Measurements on CuAlTe2 (I-42d) at ambient pressure find a band gap of 2.06 eV. With HSE06+D3, we obtain for CuAlTe$_2$ (Pm, monoclinic) (under 1.5 GPa pressure) (remark: doubtful) a calculated band gap of 1.26 eV. With GW (G0W0 from HSE06), we obtain for YAgOTe (R-3m, rhombohedral) a calculated band gap of 1.10 eV. With HSE, we obtain for Lu4Pd3PtP4 (Fmm2) a calculated band gap of 0.00 eV. Calculations on MgCd2Hg2Te5 (Imm2) with r2SCAN+rVV10 yield a calculated band gap of 0.67 eV.